## YLuO3 in Pnma
PBE0 results
theoretical E$_g$: 6.82 eV

## orthorhombic Pb$_3$SiSe in Imma
DFT (PBEsol) results
average volume per atom: 29.6 Å³ per atom

## trigonal ordered MoS$_{0.5}$Se$_{1.5}$ in P3m1
GLLB-SC results
theoretical E$_g$^dir: 1.401 eV

## tetragonal La$_2$Pd$_3$CuIn$_4$ intermetallic in P$\bar{4}$m2
DFT (PBEsol) results
E$_f$: -0.57 eV atom⁻¹

## rhombohedral barium aluminum hafnium oxide BaAl$_2$HfO$_6$ in R32
QSGW results
theoretical E$_g$: 5.57 eV

## tetragonal CrPt$_7$ intermetallic in I4/mmm, uniaxial strain ε = -3% along [001]
SevenNet-l3i5 (machine-learned potential) results
average volume per atom: 15.3 Å³ per atom

## monoclinic tin hafnium bromide SnHfBr$_6$ in C2/m
PET-OMat-S+D3(BJ) (machine-learned potential) results
min. optical phonon freq. at Γ (imag. as negative): 30.72 cm⁻¹

## monoclinic GeCl$_4$ in C2/c
PET-MAD-S 1.6+D3(BJ) (machine-learned potential) results
average volume per atom: 29.3 Å³ per atom
measured: GeCl4 (P21/c): volume 29.76 Å³/atom (193 K, diffraction)